First-principles data

cubic gadolinium arsenide (space group Fm-3m, No. 225) by HSE06+D3 → V/N 24.2 A^3/atom; vs experimental value: volume = 25.08 Å³/atom (diffraction)
monoclinic CASN (space group Cc, No. 9) by SCAN → V/N 11.6 A^3/atom
orthorhombic Ba$_2$SmInTe$_5$ (space group Cmc2$_1$, No. 36) by BLYP → V/N 41.0 A^3/atom; vs experimental value: volume = 35.76 Å³/atom (153 K, diffraction)
SmScO3 (space group Pnma) by rev-vdW-DF2 → V/N 12.7 A^3/atom; vs experimental value: volume = 12.70 Å³/atom (diffraction)
hexagonal Co$_2$Al$_5$ (space group P6$_3$/mmc, No. 194) by RPBE → V/N 14.1 A^3/atom; vs experimental value: volume = 13.67 Å³/atom (diffraction)
USi2 (space group I41/amd) by HSE06+D3 → V/N 17.9 A^3/atom; vs experimental value: volume = 18.14 Å³/atom (diffraction)
thiospinel iron chromium sulfide by PBE+U → V/N 18.8 A^3/atom; vs experimental value: volume = 17.85 Å³/atom (diffraction)
cubic Li$_2$Pt$_3$B (space group P4$_3$32, No. 212) by SCAN → V/N 12.7 A^3/atom; vs experimental value: volume = 12.84 Å³/atom (diffraction)
orthorhombic Sm$_4$GaSbS$_9$ (space group Aea2, No. 41) by BEEF-vdW → V/N 23.6 A^3/atom; vs experimental value: volume = 22.52 Å³/atom (293 K, diffraction)
orthorhombic PbAlO(BO$_3$) (space group Pnma, No. 62) by MS2 → V/N 11.5 A^3/atom; vs experimental value: volume = 11.33 Å³/atom (diffraction)
orthorhombic RuGa$_2$ (space group Fddd, No. 70) by B3LYP → V/N 14.6 A^3/atom
pyrite-type manganese ditelluride (space group Pa-3, No. 205) by BLYP → V/N 29.5 A^3/atom; vs experimental value: volume = 27.89 Å³/atom (diffraction)